Computed values

HSE06 hybrid DFT run on BaMgF4 (space group Cmc21) finished: calculated smallest valence-to-conduction band separation at the same k-point = 9.47 eV; vs observed: optical gap = 9.5 eV (absorption onset from transmission and excitation spectra)
HSE06 hybrid DFT run on scheelite-type CaZnF4 finished: calculated smallest valence-to-conduction band separation at the same k-point = 7.76 eV
HSE06 hybrid DFT run on La3BiO6 (space group P21/c) finished: calculated smallest valence-to-conduction band separation at the same k-point = 3.74 eV
HSE06 hybrid DFT run on Cs2SnSe3 (space group C2/m, monoclinic) finished: calculated smallest valence-to-conduction band separation at the same k-point = 2.80 eV
r2SCANh run on mullite-type Bi2Ga4O9 finished: calculated smallest valence-to-conduction band separation at the same k-point = 4.23 eV, bandgap calculated with spin–orbit coupling (SOC) = 4.04 eV, density = 7.20 g/cc, energy above the convex hull of competing phases = -23 meV atom⁻¹; vs observed: band gap = 2.75 eV (powder)
HSE06 hybrid DFT run on strontium trisulfide (space group Aea2, orthorhombic) finished: calculated smallest valence-to-conduction band separation at the same k-point = 1.96 eV
HSE06 hybrid DFT run on Ho6WO12 (space group R-3, rhombohedral) (remark: 4f levels left out) finished: calculated smallest valence-to-conduction band separation at the same k-point = 4.67 eV
HSE06 hybrid DFT run on Mg2PtO4 (space group Imma) finished: calculated smallest valence-to-conduction band separation at the same k-point = 2.90 eV